compound; symmetry; system; measured; method; remark; result
InAuCs₂Br₆; No. 225; -; -; PBE+D3; -; volume 34.5 Å³ per atom
GaSe (gallium(II) selenide); No. 225; -; GaSe (P-6m2): bulk modulus = 35.5 GPa (synchrotron X-ray diffraction in a diamond anvil cell); PBE+D3(BJ); -; bulk modulus 67 GPa
zinc-blende ZnSe; F-43m; -; band gap = 2.67 eV (cubic, 300 K); r2SCAN+D3(BJ); -; calculated band gap 1.97 eV
B₄NP₂As; No. 38; -; -; GFN1-xTB (tight binding); -; calculated band gap 0.62 eV
PbLi₄Se₂I₂; No. 123; -; -; DFT-PBEsol; -; volume 26.9 Å³ per atom
AlInAsSb; No. 156; [112̄0] axis strained uniaxially by -0.5%; -; PBE+D3(BJ); -; calculated band gap 0.00 eV
V12AlSn3; Pmmm; +0.75% biaxial strain in the (100) plane; -; DFT (r2SCAN); doubtful; density of states within about 0.4 eV of the Fermi level 1.151 states/eV per atom
CoRuMo₂; No. 156; -; -; LAK; -; "density of states within about 0.2 eV of the Fermi level 0.778 states/eV per atom; mean Fermi velocity 4.140 10⁵ m/s; spin polarisation near the Fermi level -14.43 %; largest spin moment on one atom 1.804 μB"
ReNbSSe₃; No. 156; -; -; PBE+D3(BJ); -; "density of states within about 0.2 eV of the Fermi level 0.737 states/eV per atom; spin polarisation near the Fermi level 6.77 %; largest spin moment on one atom 0.195 μB"
rutile titania; -; -; -; DFT-PBE; doubtful: it includes the strain energy of another functional's geometry; energy relative to the P21/c structure -33.81 meV/atom
B2NAs; P-6m2; -; -; GFN1-xTB (tight binding); "doubtful: it relaxed to a cell whose proportions differ from the given one's by over 8%; without LO-TO splitting"; highest zone-center phonon frequency 1297 cm⁻¹
TaWS2Se2; P3m1; -; -; DFT-PBE; -; density of states within about 0.2 eV of the Fermi level 0.430 states/eV per atom
ordered LiCl₀.₂Br₀.₈; No. 139; -; -; SevenNet-l3i5 (machine-learned potential); -; "elastic constant C44 18.51 GPa; Poisson's ratio (Hill average) 0.262; longitudinal speed of sound in a polycrystal 3.925 km/s; transverse speed of sound in a polycrystal 2.228 km/s; elastic Debye temperature 270.3 K"
Ga₂InN₃; No. 156; (0001) biaxial strain, ε = +2%; -; DFT-PBEsol; -; calculated smallest direct gap 0.487 eV
AuCu3-type ScIn3; Pm-3m; -1% biaxial strain in the (111) plane; unstrained ScIn3 (Pm-3m): volume = 22.18 Å³/atom (diffraction); PET-OMat-S (machine-learned potential); -; volume 23.3 Å³ per atom
ordered Sn₀.₅Si₀.₅O₂; No. 113; -; -; DFT-PBE; -; formation energy -2.02 eV per atom
ScGaO3; Cm; -0.8% biaxial strain in the (010) plane; -; DFT-PBE; -; volume 11.5 Å³ per atom
CrB-type calcium monosilicide; No. 63; -; -; rSCAN; doubtful; mean Fermi velocity 3.642 10⁵ m/s
Fe13Ge3; Pm-3m; -; -; DFT-PBEsol; -; volume 11.2 Å³ per atom
ScY₂LaO₆; No. 146; [112̄0] axis strained uniaxially by -2%; -; DFT (LDA); -; volume 13.5 Å³ per atom
AgRbI₂; No. 164; at 4 gigapascals; -; DFT-PBEsol; -; lowest optical phonon at the zone centre (negative if imaginary) 68.13 cm⁻¹
fluorite-type nickel disilicide; -; -; volume = 13.17 Å³/atom (diffraction); DFT-PBEsol; -; volume 13.1 Å³ per atom
ordered Sn₀.₂₅Ge₀.₇₅; No. 187; (0001) biaxial strain, ε = -1%; -; DFT (r2SCAN); -; "lattice constant a 4.132 Å; lattice constant c 13.74 Å; density 5.502 g/cm³; mean distance to the nearest neighbour 2.492 Å; shortest distance from Sn to its first shell of neighbours 2.582 Å; longest distance from Sn to its first shell of neighbours 2.832 Å"
InAlSb2; P-4m2; -0.75% biaxial strain in the (001) plane; -; GW (G₀W₀@PBE); -; calculated band gap 0.82 eV
h-boron nitride; -; [0001] axis strained uniaxially by +0.75%; "unstrained BN (h-BN, P63/mmc): density = 2.298 g/cm³; unstrained BN (hexagonal (layered), P63/mmc): a = 2.504, c = 6.661 Å"; rev-vdW-DF2; -; "lattice constant a 2.510 Å; lattice constant c 6.597 Å; density 2.290 g/cm³; mean distance to the nearest neighbour 1.449 Å; shortest distance from N to its first shell of neighbours 1.449 Å; longest distance from N to its first shell of neighbours 1.449 Å"
ordered GaSe₀.₇₅S₀.₂₅; No. 156; (0001) biaxial strain, ε = +2%; -; GW (G₀W₀@PBE); -; calculated band gap 1.16 eV
ordered Mo₀.₇₅W₀.₂₅S₂; No. 44; [001] axis strained uniaxially by +1.5%; -; PBE+D3(BJ); doubtful; mean electron effective mass 0.60 electron masses
GeSn2C3; P3m1; -; -; DFT-PBE; -; density of states within about 0.2 eV of the Fermi level 0.203 states/eV per atom
Sn₄InPdAu₂; No. 10; -; -; DFT (r2SCAN); -; "lattice constant a 5.589 Å; lattice constant b 4.369 Å; lattice constant c 7.780 Å; density 9.536 g/cm³; mean distance to the nearest neighbour 2.758 Å; β of the conventional cell 92.47 °"
Heusler LuCu2In; Fm-3m; at 15 GPa; -; DFT-PBEsol; -; lowest optical phonon at the zone centre (negative if imaginary) 157.5 cm⁻¹
AgPO2; P4mm; at 1.5 GPa; -; DFT-PBEsol; without LO-TO splitting; highest zone-center phonon frequency 594 cm⁻¹
Al₂TiRu; No. 225; using the RuNiAl₂ cell parameters; -; DFT-PBEsol; -; "largest spin moment on one atom 0.351 μB; Drude plasma energy (mean over directions) 4.786 eV; resistivity times mean free path, ρλ (mean over directions) 8.670 10⁻¹⁶ Ω m²"